Calculated properties

Ca4CoNi2C5 (space group C2/m) by r2SCAN meta-GGA -> V_zz at the Co nucleus 11.9 ×10²¹ V/m², η of the EFG at Co 0.37, modulus of the cobalt nuclear quadrupole coupling e²Qq/h 120 MHz, highest ν_NQR(Co) 25.4 MHz, V_zz at the Ni nucleus 8.77 ×10²¹ V/m², η of the EFG at Ni 0.29
MnTa2W (space group #225) by r2SCAN meta-GGA -> interband contribution to ε_2 at 3 eV 23, interband contribution to ε_2 at 5 eV 16
Cd4PoSe3 (space group #25) by r2SCAN+rVV10 shifted to the HSE06 gap -> n_∞ 2.74, high-frequency dielectric constant 7.51, index of refraction at 589 nm 2.82, zero-frequency electronic birefringence Δn(0) 0.111, birefringence (λ = 589 nm) 0.039, direct optical absorption onset E_onset at 1 μm⁻¹ 0.77 eV
RbSrLaBr6 (space group P-31c) by r2SCAN+rVV10 shifted to the HSE06 gap -> direct optical absorption onset E_onset at 1 μm⁻¹ 5.84 eV, computed absorption onset relative to the band gap 0.11 eV, direct optical absorption onset E_onset at 10 μm⁻¹ 6.14 eV, α at 589 nm (direct transitions only) 0.00 per μm, theoretical maximum power conversion efficiency of a 0.5 μm thick solar cell from direct absorption 0.0 %
MnCoGa2 (space group P4/mmm) by r2SCAN meta-GGA (remark: metallic, and in good metals electrons carry most of the heat) -> PBEsol Wiedemann-Franz electronic thermal conductivity κ_el at 300 K 80 W/mK, bulk modulus divided by modulus of rigidity 1.70, v_l 5.03 km s⁻¹, shear sound velocity 2.89 km s⁻¹, average sound velocity 3.21 km s⁻¹, characteristic Debye temperature Θ 409 K, lower limit of lattice thermal conductivity 1.1 W/mK
HfAuZn2 (space group P4/mmm) by r2SCAN meta-GGA -> computed E_gap 0.0 eV
AgAu3Ba2Ge4 (space group #115) by r2SCAN meta-GGA -> 4s orbital population per Ge atom (occupied states) 1.7, mean energy of the filled germanium 4s states measured from the Fermi level -8.23 eV, 4p orbital population per Ge atom (occupied states) 3.2, mean energy of the filled germanium 4p states measured from the Fermi level -2.78 eV
Al2CrCuPt2Ti2 (space group #115) by r2SCAN meta-GGA -> mean Bader basin volume V_Bader of Ti 9.4 Å3, mean Bader basin volume V_Bader of Cr 14.0 Å3, mean Bader basin volume V_Bader of Pt 26.0 Å3, mean Bader basin volume V_Bader of Cu 14.8 Å3, mean Bader basin volume V_Bader of Al 6.7 Å3
ScZr3 (space group #44) by r2SCAN meta-GGA -> average Bader charge of Sc 1.12 e, average Bader charge of Zr -0.37 e
Cl5Fr4Na (space group #166) by r2SCAN+rVV10 -> splitting of the top two valence bands 0.00 eV
AgRu4Y5 (space group #123) by r2SCAN meta-GGA -> mean Bader basin volume V_Bader of Y 14.9 Å3, mean Bader basin volume V_Bader of Ru 25.5 Å3, mean Bader basin volume V_Bader of Ag 27.6 Å3
Ga7Pd2Sc3 (space group #65) by r2SCAN meta-GGA -> mean Bader basin volume V_Bader of Sc 12.2 Å3, mean Bader basin volume V_Bader of Pd 22.8 Å3, mean Bader basin volume V_Bader of Ga 18.5 Å3
P3RhSi3 (space group #4) by r2SCAN + spin-orbit coupling -> hole-band spin splitting 8 meV, conduction band spin-splitting energy 16 meV
O2Si (space group #58) by r2SCAN shifted to the HSE06 gap -> n_∞ 1.43, high-frequency dielectric constant 2.06, index of refraction at 589 nm 1.44, zero-frequency electronic birefringence Δn(0) 0.001, birefringence (λ = 589 nm) 0.001, Abbe number (ν_d) 90; vs experiment: O2Si (amorphous): electronic permittivity = 2.25; O2Si (amorphous, fused silica): refractive index = 1.55 (at 200 nm); O2Si (quartz, P3121): size of the birefringence = 0.00903 (single crystal, at 656 nm)
B2MnO6Sn (space group #148) by r2SCAN+U -> average on-site plus induced spin moment μ_s per Mn 5 Bohr magnetons
AgBr4CuLi (space group #74) by r2SCAN+rVV10 -> electron DOS mass m_de 0.67 m_0, N_c at 300 K 1.4e+19 cm^-3, energy difference from the first conduction band to the next with the same spin 0.14 eV, m_h 3.6 m_0, m_dh* 8.0 m_0, valence band effective density of states N_v at 300 K 5.7e+20 cm^-3
Rb2SnTe3O12 (space group R-3m) by r2SCAN meta-GGA -> computed smallest direct gap 1.99 eV, computed energy gap including spin-orbit interaction 1.76 eV
GeLiNaSe3 (space group #63) by r2SCAN + spin-orbit coupling -> hole-band spin splitting 0.00 meV, valence-band spin-splitting coefficient α 0.00 eV Å, conduction band spin-splitting energy 0.00 meV, CB spin-splitting coefficient α 0.00 eV Å
Ag2GdO4 (space group #15) by r2SCAN meta-GGA -> first-neighbor distance r(Ag–O) 2.00 angstrom, first-neighbor distance r(Gd–O) 2.41 angstrom
C4H8Cl2O2Sn (space group #14) by r2SCAN+rVV10 -> cell volume per atom 12 Å^3/atom; vs experiment: volume = 12.81 Å³/atom (298 K, diffraction)
BiCMg2Y (space group #123) by r2SCAN meta-GGA -> ρλ product along the least favorable axis 108 ×10⁻¹⁶ Ω m²
ScZrCSe (space group P-6m2) by r2SCAN meta-GGA -> unscreened plasma energy of the conduction electrons 3.22 eV, minimum principal-axis bare plasma energy ħω_p,min 1.17 eV, lowest bulk plasmon energy 19.31 eV, solar absorptance of an opaque sample 59 %, visible light transmission (VLT) through a 10 nm film 35 %, spectral width of the hyperbolic regime 0.26 eV
Cs3ScU2Te6 (space group C2/m) by r2SCAN+rVV10 -> electron DOS mass m_de 0.75 m_0, N_c at 300 K 1.6e+19 cm^-3, energy difference from the first conduction band to the next with the same spin 0.21 eV, separation between the spin-up and spin-down conduction band minima 0.24 eV, m_h 6.6 m_0, m_dh* 7.9 m_0
RbAcSn2Br8 (space group P-1) by r2SCAN+rVV10 -> band center ε_5s − E_VBM of occupied Sn states -4.62 eV, 5p orbital population per Sn atom (occupied states) 1.5, 4p orbital population per Br atom (occupied states) 5.4, band center ε_4p − E_VBM of occupied Br states -1.78 eV